Simulation summary

Task: estimate the PBEsol result for TeO2 (space group C2) (+3% biaxial strain in the (100) plane, other dimensions held) (remark: doubtful: it relaxed to a cell whose proportions differ from the given one's by over 8%).
Answer: static dielectric constant 23.4
In experiments on unstrained TeO2 (P41212), the static permittivity is 23.4 (single crystal, 298 K).

Q: What does PBEsol give for Cd$_2$MgS$_2$Te (space group No. 119) (remark: doubtful)?
A: The static dielectric constant is 9.7.

Q: What does r2SCAN give for MgCd2F6 (space group P-31m)?
A: The static dielectric constant is 6.7.

Q: What does r2SCAN give for Ca$_2$La$_2$O$_2$S$_3$ (space group No. 12)?
A: The static dielectric constant is 12.7.

Task: estimate the PBEsol result for BaHIO (space group No. 186) (at 1.5 GPa).
Answer: static dielectric constant 7.4

Q: What does PBEsol give for Ag$_2$AlCdGaS$_8$Zn$_3$ (space group No. 1)?
A: The static dielectric constant is 9.1.

Task: estimate the PBEsol result for O$_2$Si (space group No. 122) (+2% uniaxial strain along [110]).
Answer: static dielectric constant 3.9
In experiments on unstrained O2Si (amorphous, vitreous silica), the static permittivity is 3.8 (293 K).

Q: What does PBEsol give for Mg$_4$S$_4$TeZn (space group No. 44)?
A: The static dielectric constant is 7.7.

Task: estimate the PBEsol result for Nb$_2$O$_6$Sr (space group No. 12).
Answer: static dielectric constant 15.5
Experiment gives Nb2O6Sr (P21/c) a static permittivity of 28 (polycrystal, 92% dense, 295 K, dielectric spectroscopy).

Q: What does PBEsol give for I$_3$In$_2$Na (space group No. 71) (-1.5% biaxial strain in the (010) plane)?
A: The static dielectric constant is 16.9.

Q: What does PBEsol give for Br$_2$Cl$_4$Cs$_2$Ti (space group No. 12) (on the lattice of Cs2HfCl4Br2)?
A: The static dielectric constant is 9.7.

Task: estimate the r2SCAN result for KGaF3 (space group P-1).
Answer: static dielectric constant 5.6

Q: What does PBEsol give for Ca2CdSeO6 (space group R-3)?
A: The static dielectric constant is 19.1.

Q: What does PBEsol give for Ba$_4$BrI$_4$P (space group No. 12) (-1.6% biaxial strain in the (100) plane)?
A: The static dielectric constant is 9.3.

Task: estimate the r2SCAN result for C$_2$CsInS$_6$ (space group No. 148).
Answer: static dielectric constant 11.7

Task: estimate the PBEsol result for Al$_4$As$_4$BSb (space group No. 44) (at 6 GPa) (remark: doubtful).
Answer: static dielectric constant 11.8

Task: estimate the r2SCAN result for BiLaO$_6$Zr (space group No. 149).
Answer: static dielectric constant 20.0

Q: What does r2SCAN give for Br$_4$HfI$_2$Rb$_2$ (space group No. 12) (+1.2% uniaxial strain along [010])?
A: The static dielectric constant is 7.3.

Q: What does r2SCAN give for MgO$_6$V$_2$ (space group No. 12) (+1.6% biaxial strain in the (001) plane, other dimensions held) (remark: doubtful: this method may have relaxed the cell to another structure than the given one)?
A: The static dielectric constant is 11.9.

Q: What does r2SCAN give for I$_4$K$_2$Se (space group No. 139) (+2.25% shear strain between [001] and [110])?
A: The static dielectric constant is 8.2.

Q: What does PBEsol give for O$_6$Pb$_3$Sn (space group No. 148)?
A: The static dielectric constant is 48.0.

Task: estimate the r2SCAN result for AsHfRh (space group No. 216) (on the lattice of TiRhAs).
Answer: static dielectric constant 18.6

Q: What does r2SCAN give for CsRbNaAlH6 (space group F-43m)?
A: The static dielectric constant is 8.3.

Q: What does PBEsol give for Cs$_2$F$_6$RbSc (space group No. 225)?
A: The static dielectric constant is 16.9.